First-principles data

We ran PET-OMat-S (machine-learned potential) on Ge5C3 (P-43m) and found that its volume per atom is 14.7 Å³/atom.
When LiRuSi2O6 (R3) is calculated with GGA-PBEsol, the volume per atom is 8.5 Å³/atom.
We ran r²SCAN on SnGe4Pb (P3m1) and found that its volume per atom is 27.8 Å³/atom.
We ran r²SCAN on AuPd2CuSn2 (P3m1) and found that its volume per atom is 17.0 Å³/atom.
When Sn2Cd3S2Se3 (R3m) is calculated with GGA-PBEsol, the volume per atom is 22.8 Å³/atom.
We ran r²SCAN on Ca2NbN3 (C2/c) (biaxially strained by -2% in the (010) plane) and found that its volume per atom is 15.3 Å³/atom.
When Pb3SSe2 (C2/m) (atomic ordering with C2/m symmetry) is calculated with PET-OMAD-S (machine-learned potential), the volume per atom is 27.5 Å³/atom.
We ran r²SCAN on D03 triiron aluminide (under uniaxial strain of -3.6% in the [111] direction) (remark: doubtful) and found that its volume per atom is 11.9 Å³/atom.
We ran r²SCAN on PdAlSn (R3m) and found that its volume per atom is 18.6 Å³/atom.
When ordered Al1.5Ga0.5Se3 (Cm) (biaxially strained by +1.5% in the (001) plane) is calculated with GGA-PBEsol, the volume per atom is 27.9 Å³/atom.
We ran r²SCAN on LuIrSi3 (I4mm) and found that its volume per atom is 16.7 Å³/atom.
We ran PET-MAD-S 1.6 (machine-learned potential) on CsBe4As3 (P4/mmm) (under uniaxial strain of +1.5% in the [001] direction) and found that its volume per atom is 18.9 Å³/atom.
Measurements on unstrained Ba2CaCu2Tl2O8 (I4/mmm) find a volume of 14.52 Å³/atom (diffraction). We ran PET-MAD-S 1.6 (machine-learned potential) on Tl-2212 (Ba2CaCu2Tl2O8) (under uniaxial strain of +2.4% in the [100] direction) and found that its volume per atom is 14.9 Å³/atom.
We ran r²SCAN on In3Te2 (R-3m) (at 1 gigapascals) and found that its volume per atom is 30.1 Å³/atom.
We ran rigid-ion Morse (force field) on Sr2GeO4 (Fddd) and found that its volume per atom is 16.6 Å³/atom.
When LaAgSeSO8 (P3m1) (biaxially strained by +1.2% in the (0001) plane) is calculated with PET-MAD-S 1.6 (machine-learned potential), the volume per atom is 16.0 Å³/atom.
When PuO (R-3m) (+1.6% uniaxial strain along [1-100]) is calculated with GGA-PBEsol, the volume per atom is 14.2 Å³/atom.
In experiments on unstrained TiSe (Pnma), the volume is 17.56 Å³/atom (diffraction). We ran r²SCAN on TiSe (titanium(II) selenide) (Pnma) (under uniaxial strain of -1.6% in the [001] direction) and found that its volume per atom is 17.4 Å³/atom.
We ran r²SCAN on Zr6NiSn2 (P-62m) and found that its volume per atom is 21.5 Å³/atom.
When RbScGaF7 (Immm) is calculated with SevenNet-l3i5+D3(BJ) (machine-learned potential), the volume per atom is 13.7 Å³/atom.
We ran r²SCAN on RbTe (Pbam) (under uniaxial strain of +0.8% in the [100] direction) and found that its volume per atom is 40.5 Å³/atom.
When SnZnGe2O6 (R3) (R3 ordering, 58% unlike pairs) is calculated with SevenNet-l3i5 (machine-learned potential), the volume per atom is 11.5 Å³/atom.
When Na2GaI3 (C2/m) (C2/m order) is calculated with r²SCAN, the volume per atom is 34.6 Å³/atom.
When Ca2LaPt2PdGa3 (Amm2) is calculated with r²SCAN+SOC, the volume per atom is 20.4 Å³/atom.